At the LDA level, NbSi3C4 (space group P3m1, #156) shows a density of states within about 0.4 eV of the Fermi level of 0.257 states/eV per atom. According to revPBE, monoclinic Ag2Te(010) (8.8 Å film) has a density of states within about 0.2 eV of the Fermi level of 0.083 states/eV per atom. At the GLLB-SC level, Ge2Bi3SbTe8 (space group Pm, #6) shows a computed band gap of 0.83 eV. According to GGA-PBEsol, GeSiC(010) (space group Imm2, #44) (3.4 Å film) has a mean distance to the nearest neighbour of 1.953 Å, a distance between the film's outermost nuclei of 5.664 Å and a shortest distance between two atoms of 1.880 Å. According to r²SCAN+rVV10, HfThSi2O8(100) (space group I-4m2, #119) (3.4 Å film) has a computed band gap of 4.20 eV. According to WC, B20 PtAl(001) (4.9 Å film) has a density of states within about 0.2 eV of the Fermi level of 0.538 states/eV per atom. At the rev-vdW-DF2 level, a 2D sheet of CrSBr (space group Pmmn, #59) (2 layers) shows a largest spin moment on one atom of 2.887 μB. According to CHGNet 0.3.0+D3(BJ) (machine-learned potential), layered LiCoO2 (space group R-3m, #166) has a volume of 8.0 Å³ per atom. Measurements on it find a volume of 8.04 Å³/atom (298 K, diffraction).